## Nd5SbTe4 (I4/m, No. 87)
r2SCAN+rVV10 results
energy of formation: -1.67 eV/atom

## SnVO4 (tin vanadium oxide) (Cmmm, No. 65)
HSE results
volume: 10.8 Å³/atom

## MnFeB3 (manganese iron boride) (Cmcm, No. 63)
PBEsol+DMFT at 600 K with a fixed double counting results
magnetic ions' share of the states at the poorer edge of the gap by DMFT, taken as 0 if there is no gap or a wide band sets it: 0.00 %
mean lasting moment of the Fe atoms by DMFT: 0.96 μB

## MgCo2Mn2O8 (magnesium cobalt manganese oxide) (Imm2, No. 44)
r2SCAN+U results
volume: 10.2 Å³/atom

## LaNNiP (P4/nmm, No. 129)
r²SCAN results
volume: 14.7 Å³/atom

## Co3Ni intermetallic (P63/mmc, No. 194)
r²SCAN results
density: 9.22 g/cm³
energy above competing phases: -9 meV/atom
cohesive energy: 4.73 eV/atom
states at Fermi level: 0.50 per eV per atom

## chalcopyrite magnesium germanium arsenide
r2SCAN+rVV10 results
density: 4.20 g/cm³
energy above competing phases: 13 meV/atom
cohesive energy: 3.35 eV/atom

## YHf2N3 (yttrium hafnium nitride) (P-3m1, No. 164)
r²SCAN results
volume: 12.4 Å³/atom

## MgBe2P2 (P-3m1)
HSE results
calculated least direct gap: 3.51 eV

## GdCuO2 (gadolinium copper oxide) (R-3m, No. 166)
a test of r2SCAN+U's magnetic order (no splitting calculated) results
remark: not an altermagnet
mean altermagnetic splitting in HSE06: 0.000 eV

## Sc2TiN3 (scandium titanium nitride) (P-3m1, No. 164), double counting: following, bands: r2scan, kelvin: 600
r2SCAN+DMFT at 600 K results
magnetic ions' share of the states at the poorer edge of the gap by DMFT, taken as 0 if there is no gap or a wide band sets it: 0.00 %

## Ba2Se2Te (I4/mmm, No. 139)
the RPA on formation and cohesion (on r2SCAN's orbitals) results
cohesive energy by the RPA: 3.97 eV per atom
formation energy by the RPA: -1.86 eV per atom

## LaScSi (lanthanum scandium silicide) (I4/mmm, No. 139)
r²SCAN results
density: 4.57 g/cm³
energy above competing phases: -28 meV/atom
cohesive energy: 4.91 eV/atom
states at Fermi level: 0.55 per eV per atom

## strontium selenogallate (SrGa2Se4) (Cccm, No. 66)
r²SCAN results
energy of formation: -1.24 eV/atom

## Sc3RuSi3 (Pnma)
r²SCAN results
shear modulus: 78 GPa
Young's modulus: 193 GPa

## BaO8Sb2Sr2 (R-3m, No. 166)
AFQMC on cohesion (with the RPA's size correction) results
cohesive energy by AFQMC: 4.86 eV per atom
share of the cohesive energy that comes from correlation: 43.9 %

## perovskite sodium uranate(V)
HSE results
calculated band gap: 3.77 eV

## langasite-type CTGS
r²SCAN results
shear modulus: 41 GPa
Young's modulus: 110 GPa

## Ti5FeSb2 (titanium iron antimonide) (I4/mcm, No. 140)
r²SCAN results
energy of formation: -0.44 eV/atom

## Rb2LiAlH6 (rubidium lithium aluminum hydride) (P-3m1, No. 164)
the RPA on a reaction (on r2SCAN's orbitals) results
energy to give off H2 by the RPA: 1.05 eV per molecule

## gallium(III) selenide (Ga2Se3) (R-3c, No. 167)
r²SCAN results
energy of formation: -0.49 eV/atom
lab value: Ga2Se3 (phase not stated): formation enthalpy = -405.85 kJ/mol (298 K)

## Ga2O5Si (Pnnm, No. 58)
r²SCAN results
net moment: 0.00 μB/atom

## FeAl (P4/mmm)
r²SCAN results
density: 5.38 g/cm³
energy above competing phases: -11 meV/atom
cohesive energy: 4.38 eV/atom
states at Fermi level: 0.23 per eV per atom
lab value: FeAl (Pm-3m): density = 5.6 g/cm³

## Rb2Mn3O4 (C2/c)
r2SCAN+U results
net moment: 0.00 μB/atom

## B2C3Th3(22-1) slab (P2/m, No. 10)
GGA-PBEsol results
surface energy: 1.32 J/m2

## corundum-type Mg4O9Ta2
derived from the RPA on the volume (on r2SCAN's orbitals) results
density by the RPA: 6.21 g/cm³

## yttrium indium oxide (YInO3) (Pm-3m, No. 221)
HSE results
calculated band gap: 2.77 eV
lab value: YInO3 (P63cm): band gap = 3.8 eV (powder, diffuse reflectance edge)

## Ti2MoC2 (titanium molybdenum carbide) (C2/m, No. 12)
r²SCAN results
volume: 11.8 Å³/atom

## MAB phase manganese aluminum boride
r²SCAN results
density: 5.49 g/cm³
energy above competing phases: -12 meV/atom
cohesive energy: 4.88 eV/atom
states at Fermi level: 0.36 per eV per atom

## Y2NiGe (yttrium nickel germanide) (P21/m, No. 11)
r²SCAN results
energy of formation: -0.72 eV/atom

## GdZnAlGe2 (P3m1)
r²SCAN results
remark: the magnetic order is undecided
net moment: 1.40 μB/atom

## spinel Al2HgS4
r²SCAN results
density: 4.63 g/cm³
energy above competing phases: 19 meV/atom
cohesive energy: 3.75 eV/atom
lab value: density = 4.68 g/cm³ (spinel, metastable high-pressure phase, X-ray density)